{"formula": "YScInN3", "sg": "Imm2", "case": "(010) surface, 4.7 Å film", "xc": "LDA", "electron affinity [eV]": 2.5}
{"formula": "zinc blende ZnS(1 1 0) surface", "case": "3.9 Å slab", "xc": "LDA", "electron affinity [eV]": 3.7, "experimental value": "electron affinity = 3.8 eV ((110) face, photoemission ionisation energy minus band gap)"}
{"formula": "ordered GaP0.2As0.8(11-20) surface", "sg": "No. 160", "case": "4.0 Å slab", "xc": "LDA", "electron affinity [eV]": 3.9}
{"formula": "CuBiOTe(1 0 0) surface", "sg": "No. 129", "case": "4.0 Å slab", "xc": "r2SCAN+rVV10", "electron affinity [eV]": 3.7}
{"formula": "chalcopyrite BeSiAs2(1 1 0) surface", "case": "7.5 Å slab", "xc": "WC", "electron affinity [eV]": 4.7}
{"formula": "YNaOS(11-20) surface", "sg": "No. 156", "case": "8.5 Å slab", "xc": "HSE06@PBE", "electron affinity [eV]": 1.8}
{"formula": "orthorhombic zinc silicon nitride(0 1 0) surface", "sg": "No. 33", "case": "15.6 Å slab", "xc": "HSE06@PBE", "electron affinity [eV]": 3.0}
{"formula": "wurtzite GaSb", "sg": "P63mc", "case": "(10-10) surface, 14.9 Å film", "xc": "PW91", "electron affinity [eV]": 4.0, "experimental value": "GaSb (F-43m): electron affinity = 4.03 eV"}
{"formula": "MgCd2Te3(11-20) surface", "sg": "No. 156", "case": "9.3 Å slab", "xc": "PBE", "electron affinity [eV]": 3.8}
{"formula": "TlBiSeTe(11-20) surface", "sg": "No. 160", "case": "6.5 Å slab", "xc": "HSEsol", "remark": "doubtful: the step to a band edge, which was taken from another method's bands, may not hold here", "electron affinity [eV]": 4.2}
{"formula": "HfTiO4", "sg": "Pc", "case": "(010) surface, 15.0 Å film", "xc": "PBE", "electron affinity [eV]": 4.3}
{"formula": "AuCrO2(11-20) surface", "sg": "No. 166", "case": "6.1 Å slab", "xc": "PBE", "electron affinity [eV]": 4.0}
{"formula": "beta-TaNO(0 0 1) surface", "case": "5.1 Å slab", "xc": "PBE", "electron affinity [eV]": 4.9}
{"formula": "InAl2GaAs3Sb(0 1 0) surface", "sg": "No. 8", "case": "8.3 Å slab", "xc": "PBEsol", "electron affinity [eV]": 4.1}
{"formula": "ZrSn2Se6", "case": "ultrathin sheet", "xc": "WC", "electron affinity [eV]": 5.6}
{"formula": "HfZrO4", "sg": "I41/a", "case": "(110) surface, 5.4 Å film", "xc": "PBEsol", "electron affinity [eV]": 2.4}
{"formula": "InAl2N2As(11-20) surface", "sg": "No. 156", "case": "7.0 Å slab", "xc": "LDA", "electron affinity [eV]": 4.7}
{"formula": "MoSeS (molybdenum sulfoselenide)", "sg": "No. 6", "case": "ultrathin sheet, 2-layer", "xc": "PBEsol", "remark": "doubtful", "electron affinity [eV]": 4.0}
{"formula": "AlTaO4", "sg": "I-4m2", "case": "(100) surface, 7.6 Å film", "xc": "HSE06@PBE", "electron affinity [eV]": 3.1}
{"formula": "W2MoS5Se", "sg": "No. 8", "case": "ultrathin sheet, 2-layer", "xc": "PBE+D3(BJ)", "remark": "doubtful", "electron affinity [eV]": 3.7}
{"formula": "gamma-copper monobromide(1 1 0) surface", "case": "10.1 Å slab", "xc": "HSE06", "electron affinity [eV]": 3.6}
{"formula": "ordered Cd0.5Hg0.5S", "case": "(11-20) surface slab, approximately 8 Å thick, with Se on the outermost S sites", "xc": "PBE", "electron affinity [eV]": 4.2}
{"formula": "Y2ScGaN4(11-20) surface", "sg": "No. 160", "case": "8.2 Å slab", "xc": "HSE06", "electron affinity [eV]": 1.9}
{"formula": "InGaAs2", "sg": "P3m1", "case": "(11-20) surface, 6.2 Å film", "xc": "LDA", "electron affinity [eV]": 4.6}